{"formula": "CuIn2AsSe2", "sg": "I-4m2", "xc": "DFT-r2SCAN", "elastic constant C44 [GPa]": 33.29, "Poisson's ratio (Voigt–Reuss–Hill average)": 0.319, "v_L (polycrystal) [km s⁻¹]": 4.054, "isotropic aggregate V_S [km s⁻¹]": 2.091, "elastic-constant Debye temperature T_D [K]": 235.7}
{"formula": "CmSe2", "sg": "Fm-3m", "xc": "DFT-r2SCAN", "net spin moment [μ_B/atom]": 2.06}
{"formula": "Pb₃Cd₂Te₅", "sg": "#166", "xc": "DFT-HSE06", "crystallographic density D_x [g/cc]": 7.754, "mean nearest-neighbor separation [Å]": 3.132, "unit cell dimension a [Å]": 4.487, "c-axis lattice parameter [Å]": 54.70, "avg. NN distance at the Te site (6 neighbors) [Å]": 3.170}
{"formula": "Co₂Ga₃", "sg": "#164", "case": "uniaxially strained by +1% along [0001]", "xc": "DFT-r2SCAN", "V/N [Å^3/atom]": 13.4}
{"formula": "C5H4Br2OS2", "sg": "C2/c", "xc": "rVV10", "remark": "without LO-TO splitting", "highest Γ-point phonon frequency [cm^-1]": 3113}
{"formula": "Rb₂LiGaF₆", "sg": "#225", "case": "constrained to the K₂LiGaF₆ lattice", "xc": "DFT-PBEsol", "Poisson's ratio (Voigt–Reuss–Hill average)": 0.303, "v_L (polycrystal) [km s⁻¹]": 4.867, "isotropic aggregate V_S [km s⁻¹]": 2.588, "elastic-constant Debye temperature T_D [K]": 370.8}
{"formula": "HfPdCo", "sg": "I4mm", "xc": "DFT-r2SCAN", "crystallographic density D_x [g/cc]": 12.10, "mean nearest-neighbor separation [Å]": 2.708, "unit cell dimension a [Å]": 3.265, "c-axis lattice parameter [Å]": 8.855, "avg. NN distance at the Co site (10 neighbors) [Å]": 2.773}
{"formula": "C₂H₁₀N₂Se₅", "sg": "#18", "xc": "HSE06+D3(BJ)", "theoretical minimum direct band gap [eV]": 1.615, "m_h* (harmonic average over directions) [m_0]": 2.313}
{"formula": "Ag₄Hg₅Al", "sg": "#123", "xc": "DFT-r2SCAN", "E_form [eV atom⁻¹]": 0.11}
{"formula": "Sc₃IrO₆", "sg": "#148", "xc": "SevenNet-l3i5 (machine-learned potential)", "Hill shear modulus [GPa]": 54.04, "VRH-averaged elastic modulus E [GPa]": 147.3, "elastic constant C11 [GPa]": 255.3, "elastic constant C12 [GPa]": 134.1, "elastic constant C13 [GPa]": 150.3, "elastic constant C33 [GPa]": 229.9}
{"formula": "Ti3Sn", "sg": "Pm-3m", "xc": "PET-OMat-S (machine-learned potential)", "V/N [Å^3/atom]": 18.0}
{"formula": "SrTa₂O₆ (strontium metatantalate)", "sg": "#123", "case": "ε_biax = +2% in the (001) plane", "xc": "TPSS", "V/N [Å^3/atom]": 14.4, "experiment": "unstrained SrTa2O6 (Pnma): volume 13.12 Å³/atom (diffraction)"}
{"formula": "NaAgMnH₆", "sg": "#216", "xc": "DFT-HSE06", "largest local magnetic moment (spin contribution) [μB]": 3.149}
{"formula": "Li3NbO4", "sg": "I4/mmm", "xc": "DFT-PBEsol", "theoretical minimum direct band gap [eV]": 1.174}
{"formula": "ZrTiPd₂Si₄", "sg": "#6", "xc": "DFT-r2SCAN", "V/N [Å^3/atom]": 15.7}
{"formula": "MgZnC", "sg": "#216", "xc": "DFT-r2SCAN", "optical absorption threshold at 10 per micron [eV]": 2.547, "reflectance R at λ = 589 nm [%]": 28.68, "589 nm refractive index": 3.273, "extinction coefficient κ (λ = 589 nm)": 0.312, "193 nm refractive index": 2.252, "extinction coefficient κ (λ = 193 nm)": 2.368}